Computed values

Q: What does DFT-r2SCAN give for PbHg3Te4 (Amm2) (Amm2 order)?
A: The theoretical band-gap energy is 0.00 eV.

Task: estimate the r2SCAN+SOC result for In7Ge5 (Pmm2).
Answer: enthalpy of formation 0.23 eV atom⁻¹

Task: estimate the EAM (force field) result for TiCu3 (Pm-3m).
Answer: G_VRH 19.65 GPa, aggregate Young's modulus Y (VRH) 54.14 GPa, stiffness matrix element C11 78.04 GPa, stiffness matrix element C12 71.58 GPa, stiffness matrix element C44 51.06 GPa and ν_VRH 0.378

Task: estimate the EAM (force field) result for Ti3Ni4 (I4/mmm) (on the lattice of Ti3Pd4).
Answer: bulk modulus B_0 70 GPa

Q: What does BLYP give for KLaTi2O6 (Amm2) (remark: doubtful: it includes the strain energy of another functional's geometry)?
A: The enthalpy of formation is -3.21 eV atom⁻¹.

Q: What does DFT-HSE06 give for V2MoS4Se2 (P-6m2)?
A: The theoretical band-gap energy is 0.00 eV.

Task: estimate the DFT-PBEsol result for Ba2CoAuN2 (Pmmm).
Answer: density ρ 7.924 g/cc, mean nearest-neighbour distance 2.186 angstrom, lattice parameter a 3.549 angstrom, cell parameter along the b axis 4.038 angstrom, cell length c 8.167 angstrom and avg. NN distance at the Au site (2 neighbors) 2.019 angstrom

Task: estimate the DFT (LDA) result for HfSn3S4Se2Te2 (Cm).
Answer: theoretical band-gap energy 0.00 eV

Task: estimate the DFT-r2SCAN result for InAl4P2As3 (I-4m2) (remark: doubtful).
Answer: CBM effective mass 0.40 m_e

Task: estimate the DFT-HSE06 result for La4AsS7 (P-4m2).
Answer: N(E) within ~0.4 eV of E_F 0.151 states/eV per atom

Task: estimate the DFT-HSE06 result for In2Al3NP4 (R3m).
Answer: volume per atom 20.2 Å^3/atom

Task: estimate the MACE-MPA-0 (machine-learned potential) result for LiTiIrSi (F-43m) (remark: without LO-TO splitting).
Answer: ω_max(Γ) 471 cm^-1

Task: estimate the PET-OMat-S (machine-learned potential) result for Ti2TaCu (I4/mmm) (remark: without LO-TO splitting).
Answer: ω_max(Γ) 289 cm^-1

Task: estimate the DFT-HSE06 result for Zn6S3SeTe2 (Cm).
Answer: theoretical lowest direct bandgap 1.671 eV

Task: estimate the MS0 result for Hg3S2Se (P6_3mc) (+3% biaxial strain in the (0001) plane, other dimensions held).
Answer: theoretical band-gap energy 0.00 eV

Task: estimate the rev-vdW-DF2 result for HfNbCS (P6_3mc) (remark: doubtful: it includes the strain energy of another functional's geometry).
Answer: configurational energy (P-6m2 ordering taken as zero) -0.757 meV atom⁻¹

Q: What does N12-SX give for Cu2HgSnS4 (I-42m) (-3% biaxial strain in the (001) plane, other dimensions held)?
A: The theoretical band-gap energy is 0.94 eV.
Experiment gives unstrained Cu2HgSnS4 (I-42m) a band gap of 0.83 eV (powder, UV/Vis/NIR diffuse reflectance).

Task: estimate the HSE06+D3 result for LiO2Br (P42/ncm) (-2.4% biaxial strain in the (001) plane).
Answer: volume per atom 14.2 Å^3/atom

Q: What does DFT-r2SCAN give for TiNb3S4Se4 (P3m1)?
A: The magnetic moment is 0.20 μB/atom.

Task: estimate the DFT-r2SCAN result for Ga4NPAs2 (P3m1) (at 2 GPa).
Answer: N(E) within ~0.2 eV of E_F 0.053 states/eV per atom

Task: estimate the r2SCAN+D3(BJ) result for ZrSSe (Cm).
Answer: volume per atom 24.0 Å^3/atom

Task: estimate the DFT-PBEsol result for elpasolite Cs2NaYbCl6 (+1.2% biaxial strain in the (001) plane).
Answer: volume per atom 30.1 Å^3/atom

Q: What does HSE06+D3 give for C2H7ClN4O4Te (P-1)?
A: The density ρ is 2.346 g/cc, the mean nearest-neighbour distance is 1.209 angstrom, the lattice parameter a is 5.734 angstrom, the cell parameter along the b axis is 8.293 angstrom, the cell length c is 10.05 angstrom and the average Te-site bond length (first coordination sphere) is 2.071 angstrom.

Q: What does AM05 give for B2CS (I-42d)?
A: The CBM effective mass is 0.36 m_e.

Q: What does DFT-PBEsol give for Zr5Si4 (R-3m)?
A: The enthalpy of formation is -0.63 eV atom⁻¹.
When Zr5Si4 (P41212) is measured, the formation enthalpy is -195.3 kcal/mol (298 K).

Task: estimate the LDA (VWN) result for ScTiCo2 (P4/mmm).
Answer: N(E) within ~0.2 eV of E_F 0.983 states/eV per atom, average electron speed at the Fermi level 2.647 10⁵ m/s and largest atomic spin magnetic moment 0.001 μB

Task: estimate the DFT (LDA) result for C5H11NO2 (P2_1/c) (remark: doubtful).
Answer: m_h* (harmonic average over directions) 4.801 m_e

Task: estimate the SCAN+rVV10 result for SiO2 (Cc) (+0.75% biaxial strain in the (001) plane).
Answer: CBM effective mass 0.57 m_e
Experimentally, SiO2 (amorphous) has an electron mass of 0.5 m_e (film, tunnelling effective mass, thermally grown thin oxide, Fowler-Nordheim tunnelling).

Task: estimate the CAM-B3LYP result for Föppl-structure LiO.
Answer: volume per atom 7.9 Å^3/atom
When it is measured, the volume is 8.37 Å³/atom (diffraction).

Task: estimate the PET-OMat-S (machine-learned potential) result for TaNb4Mo5 (P4/mmm).
Answer: min. optical phonon freq. at Γ (imag. as negative) 40.24 cm^-1

Q: What does DFT-PBEsol give for TaMoCo3Cu (R3m)?
A: The enthalpy of formation is -0.02 eV atom⁻¹.

Q: What does PET-OMAD-S (machine-learned potential) give for Ti4C3Pb (R-3m)?
A: The stiffness matrix element C44 is 58.13 GPa, the ν_VRH is 0.272, the polycrystalline longitudinal sound velocity is 6.162 km s⁻¹, the polycrystalline shear wave velocity is 3.451 km s⁻¹ and the Debye characteristic temperature from elastic data is 491.5 K.